{"formula": "LiGeBO4", "sg": "I-4", "xc": "the RPA on the bulk modulus (on r2SCAN's orbitals)", "bulk modulus in the random-phase approximation [GPa]": 109}
{"formula": "β-MgSO4", "case": "(021) facet", "xc": "r2SCAN+rVV10", "surface energy per unit area [J m⁻²]": 0.7}
{"formula": "SrAl2Sb2O7", "sg": "R32", "xc": "the RPA on formation and cohesion (on r2SCAN's orbitals)", "E_coh (RPA) [eV/atom]": 5.12, "RPA-calculated E_form [eV/atom]": -2.57}
{"formula": "Li2VSiO5", "sg": "P4/nmm", "xc": "r2SCAN+U", "shear modulus G [GPa]": 68, "E-modulus [GPa]": 169}
{"formula": "AgMg2InSe4", "sg": "Cm", "xc": "r2SCAN+rVV10", "E_f [eV/atom]": -0.9}
{"formula": "LaGaTe2", "sg": "P2_1/m", "xc": "r2SCAN+rVV10", "net magnetic moment μ [μB per atom]": 0.0}
{"formula": "Zr5Co19P12", "sg": "P-62m", "xc": "DFT-r2SCAN", "theoretical band-gap energy [eV]": 0.0}
{"formula": "NaRhTe2", "sg": "P-3m1", "xc": "derived from VASP (r2SCAN) and from the RPA on formation and cohesion (on r2SCAN's orbitals)", "RPA–DFT formation energy discrepancy [eV/atom]": 0.017}
{"formula": "gamma-Ni", "case": "spin polarization neglected", "xc": "DFT-r2SCAN", "ρ_calc [g/cm³]": 9.38, "E_coh [eV/atom]": 4.53, "total density of states (TDOS) at EF [per eV per atom]": 3.422, "measured": "Ni (fcc, Fm-3m): density = 8.9 g/cm³ (298 K), cohesive energy = 429.7 kJ/mol (heat of sublimation)"}
{"formula": "IrVI6", "sg": "P-31m", "xc": "r2SCAN+D4", "E_f [eV/atom]": -0.4}
{"formula": "FeSiB", "sg": "Cmcm", "case": "(130) facet", "xc": "DFT-r2SCAN", "surface energy per unit area [J m⁻²]": 0.8}
{"formula": "SnSiO4", "sg": "I-4", "xc": "DFT-r2SCAN", "volume per atom [Å³/atom]": 18}
{"formula": "stannite Cu2CdSnSe4", "sg": "I-42m", "xc": "DFT-HSE06", "theoretical smallest direct gap [eV]": 0.61, "bandgap calculated with spin–orbit coupling (SOC) [eV]": 0.54, "measured": "band gap = 0.89 eV, band gap = 0.96 eV"}
{"formula": "Ti2SnC MAX phase", "sg": "P6_3/mmc", "xc": "DFT-r2SCAN", "ρ_calc [g/cm³]": 6.32, "formation energy ΔEcp relative to the most competing phases [meV/atom]": -40, "E_coh [eV/atom]": 5.86, "total density of states (TDOS) at EF [per eV per atom]": 0.43, "measured": "density = 6.36 g/cm³ (211 MAX phase, theoretical density from lattice parameters)"}
{"formula": "ilmenite-type MnSnO3", "case": "(0001) facet", "xc": "r2SCAN+U", "ionization potential [eV]": 5.0}
{"formula": "CF4", "sg": "C2/c", "xc": "evGW0", "theoretical band-gap energy [eV]": 16.2}
{"formula": "Mg3MoN4", "sg": "Pmn2_1", "xc": "DFT-r2SCAN", "ρ_calc [g/cm³]": 3.65, "formation energy ΔEcp relative to the most competing phases [meV/atom]": -82, "E_coh [eV/atom]": 4.74}
{"formula": "Cu6MgO8", "sg": "Fm-3m", "xc": "DFT-r2SCAN", "E_f [eV/atom]": -1.0}
{"formula": "(C4H6O4)(CH4ON2)", "sg": "P-1", "xc": "r2SCAN+rVV10", "net magnetic moment μ [μB per atom]": 0.0}
{"formula": "AgZnAl", "sg": "P3m1", "xc": "DFT-r2SCAN", "E_f [eV/atom]": 0.0}
{"formula": "BaRu2O6", "sg": "P-31m", "xc": "the RPA on formation and cohesion (on r2SCAN's orbitals)", "E_coh (RPA) [eV/atom]": 4.77, "RPA-calculated E_form [eV/atom]": -1.48}
{"formula": "Sr2Ru3O8", "sg": "C2/m", "case": "double counting: fixed, bands: pbesol, kelvin: 600", "xc": "PBEsol+DMFT at 600 K with a fixed double counting, paramagnetic", "Eg (DMFT, paramagnetic) [eV]": 0.0, "largest dynamically screened local magnetic moment along a single axis in the paramagnetic phase (DMFT) [μB]": 1.27, "largest equal-time local moment ⟨m_z²⟩^(1/2) from dynamical mean-field theory (DMFT) [μB]": 1.853}
{"formula": "α-Cu3V2O8", "sg": "P-1", "xc": "r2SCAN+U+rVV10", "spin-spiral stabilization energy relative to the most stable collinear configuration [meV per magnetic atom]": 0.0, "canting angle from collinear alignment of the spin spiral's closest spins that rotate relative to each other [degrees]": 0.00, "spin-spiral twist rate q [° per nm]": 0}
{"formula": "CsCl-type TbZn", "case": "(100) facet", "xc": "DFT-PBEsol", "surface energy per unit area [J m⁻²]": 1.4}